Q: What does HSE give for cubic GdFe2H6 [F-43m]?
A: The largest atomic moment is 6.92 μB, the magnetisation is 0.64 T and the lead of parallel spins over the best other order is -14 meV per magnetic atom.

Task: estimate the r²SCAN result for tetragonal Ti2Ga [I4/mcm].
Answer: largest atomic moment 0.44 μB, magnetisation 0.00 T, size of the spin polarisation at Fermi level 0.0 % and lead of parallel spins over the best other order -10 meV per magnetic atom

Q: What does r²SCAN give for LaTcAsO [P4/nmm] (remark: the magnetic order is undecided)?
A: The largest atomic moment is 0.74 μB, the magnetisation is 0.12 T, the size of the spin polarisation at Fermi level is 11 % and the lead of parallel spins over the best other order is 0.1 meV per magnetic atom.

Task: estimate the r²SCAN result for tetragonal Li2TbN2 [I4/mmm] (remark: 4f moments left out).
Answer: largest atomic moment 0.36 μB, magnetisation 0.00 T and lead of parallel spins over the best other order -12 meV per magnetic atom

Q: What does r²SCAN give for orthorhombic Li2IrAu [Imm2]?
A: The largest atomic moment is 0.45 μB, the magnetisation is 0.09 T, the size of the spin polarisation at Fermi level is 2 % and the lead of parallel spins over the best other order is 7.9 meV per magnetic atom.

Q: What does r2SCAN+U give for Ni3CoO6 [R3]?
A: The largest atomic moment is 1.45 μB, the magnetisation is 0.39 T, the size of the spin polarisation at Fermi level is 100 % and the lead of parallel spins over the best other order is 38 meV per magnetic atom.

Task: estimate the r²SCAN result for rhombohedral AuCrSeS [R3m].
Answer: largest atomic moment 2.79 μB, magnetisation 0.00 T and lead of parallel spins over the best other order -3.5 meV per magnetic atom

Q: What does r²SCAN give for hexagonal LiBa5Au [P-6m2]?
A: The largest atomic moment is 0.09 μB and the magnetisation is 0.01 T.

Q: What does r2SCAN+rVV10 give for rhombohedral RbUCl6 [R-3] (remark: the magnetic order is undecided)?
A: The largest atomic moment is 1.09 μB, the magnetisation is 0.05 T and the lead of parallel spins over the best other order is 0.0 meV per magnetic atom.

Task: estimate the r²SCAN result for rhombohedral Li6BaAu [R-3m].
Answer: largest atomic moment 0.18 μB, magnetisation 0.04 T and size of the spin polarisation at Fermi level 8 %

Task: estimate the r²SCAN result for Li2SrNi2P2 [R-3m] (remark: the magnetic order is undecided).
Answer: largest atomic moment 0.17 μB, magnetisation 0.04 T, size of the spin polarisation at Fermi level 41 % and lead of parallel spins over the best other order 2 meV per magnetic atom

Task: estimate the r2SCAN+U result for orthorhombic ScTiO3 [Pnma].
Answer: largest atomic moment 0.66 μB, magnetisation 0.22 T and lead of parallel spins over the best other order 5 meV per magnetic atom

Q: What does r²SCAN give for perovskite-type NdRh3B (remark: 4f moments left out; the magnetic order is undecided)?
A: The largest atomic moment is 0.23 μB, the magnetisation is 0.10 T, the size of the spin polarisation at Fermi level is 18 % and the lead of parallel spins over the best other order is 3 meV per magnetic atom.
Measurements on NdRh3B (Pm-3m) find a saturation moment per atom of 0.46 μB (polycrystal, magnetization at 2 K in 120 kOe).

Task: estimate the r²SCAN result for double perovskite LiBa2OsO6.
Answer: largest atomic moment 0.44 μB, magnetisation 0.09 T, size of the spin polarisation at Fermi level 93 % and lead of parallel spins over the best other order 12 meV per magnetic atom

Task: estimate the HSE result for bixbyite-type chromia.
Answer: largest atomic moment 2.46 μB, magnetisation 0.18 T and lead of parallel spins over the best other order -6 meV per magnetic atom
In experiments on Cr2O3 (R-3c), the ordered moment is 2.48 μB (for Cr, spherical neutron polarimetry).

Task: estimate the r2SCAN+U result for LiMnO2 [Pmmn].
Answer: largest atomic moment 3.27 μB, magnetisation 0.00 T and lead of parallel spins over the best other order -93 meV per magnetic atom
Measurements on it find an ordered moment of 3.69 μB (for Mn, 11 K, neutron powder diffraction).

Task: estimate the r2SCAN+U result for rhombohedral In2CrVO6 [R3] (remark: the magnetic order is undecided).
Answer: largest atomic moment 2.48 μB, magnetisation 0.52 T and lead of parallel spins over the best other order 0.0 meV per magnetic atom

Task: estimate the r²SCAN result for tetragonal BaSmCuFeO5 [P4mm] (remark: 4f moments left out).
Answer: largest atomic moment 3.55 μB, magnetisation 0.00 T and lead of parallel spins over the best other order -144 meV per magnetic atom

Task: estimate the r²SCAN result for tetragonal YCr2Si2C [P4/mmm].
Answer: largest atomic moment 1.35 μB, magnetisation 0.00 T, size of the spin polarisation at Fermi level 0.0 % and lead of parallel spins over the best other order -18 meV per magnetic atom

Task: estimate the r²SCAN result for ZrV2H3 [P4/nmm] (remark: the magnetic order is undecided).
Answer: largest atomic moment 0.77 μB, magnetisation 0.15 T and size of the spin polarisation at Fermi level 9 %

Task: estimate the r²SCAN result for orthorhombic Ta3VN6 [Cmm2].
Answer: largest atomic moment 0.84 μB, magnetisation 0.00 T, size of the spin polarisation at Fermi level 0.0 % and lead of parallel spins over the best other order -39 meV per magnetic atom

Task: estimate the r²SCAN result for tetragonal Na2Ti2Sb2O [I4/mmm].
Answer: largest atomic moment 0.57 μB, magnetisation 0.00 T, size of the spin polarisation at Fermi level 0.0 % and lead of parallel spins over the best other order -28 meV per magnetic atom

Q: What does r²SCAN give for hexagonal CeRh6Si4 [P-6m2] (remark: the magnetic order is undecided)?
A: The largest atomic moment is 0.30 μB, the magnetisation is 0.00 T, the size of the spin polarisation at Fermi level is 0.0 % and the lead of parallel spins over the best other order is -1 meV per magnetic atom.

Task: estimate the r2SCAN+rVV10 result for CrSBr [P42/mmc] (remark: the magnetic order is undecided).
Answer: largest atomic moment 2.80 μB, magnetisation 0.55 T and lead of parallel spins over the best other order 1 meV per magnetic atom
Measurements on CrSBr (orthorhombic FeOCl-type, Pmmn) find an ordered moment of 3.09 μB (for Cr, 1.8 K, neutron powder diffraction). Measurements on CrSBr (orthorhombic layered van der Waals, Pmmn) find a saturation moment per atom of 0.9167 μB (single crystal, in a saturating field, magnetization).

Q: What does r2SCAN+U give for rhombohedral CuCrF6 [R-3]?
A: The largest atomic moment is 2.18 μB and the magnetisation is 0.13 T.

Q: What does r²SCAN give for hexagonal HfTi2 [P6/mmm]?
A: The largest atomic moment is 0.71 μB and the size of the spin polarisation at Fermi level is 0.0 %.

Q: What does HSE06+D3 give for orthorhombic Mn3SeS2 [Imm2]?
A: The largest atomic moment is 4.25 μB, the magnetisation is 0.00 T and the lead of parallel spins over the best other order is -135 meV per magnetic atom.

Q: What does r2SCAN+rVV10 give for hexagonal TiAuAl [P63/mmc]?
A: The largest atomic moment is 0.79 μB, the magnetisation is 0.00 T, the size of the spin polarisation at Fermi level is 0.0 % and the lead of parallel spins over the best other order is -12 meV per magnetic atom.

Task: estimate the r²SCAN result for orthorhombic MgCr4SiB4 [Cmmm].
Answer: largest atomic moment 0.94 μB, magnetisation 0.00 T, size of the spin polarisation at Fermi level 0.0 % and lead of parallel spins over the best other order -28 meV per magnetic atom

Task: estimate the r²SCAN result for cubic PuPt4Ge12 [Im-3].
Answer: largest atomic moment 5.19 μB, magnetisation 0.00 T, size of the spin polarisation at Fermi level 0.0 % and lead of parallel spins over the best other order -28 meV per magnetic atom

Task: estimate the r2SCAN+U result for Li9Cr2F15 [P-1] (remark: the magnetic order is undecided).
Answer: largest atomic moment 2.41 μB, magnetisation 0.29 T and lead of parallel spins over the best other order 0.0 meV per magnetic atom

Task: estimate the r²SCAN result for tetragonal La2Cu [I4/mcm] (remark: the magnetic order is undecided).
Answer: largest atomic moment 0.09 μB, magnetisation 0.06 T, size of the spin polarisation at Fermi level 13 % and lead of parallel spins over the best other order 3.5 meV per magnetic atom